DFT results

Crystal  Space group  Functional  Result  measured
Zr₂CoSb  P2₁/m  HISS  calculated band-gap energy 0.0 eV  -
stannite Cu₂HgSnSe₄  -  DFT-PBEsol  atomic volume 24 Å³ per atom  volume = 24.25 Å³/atom (diffraction)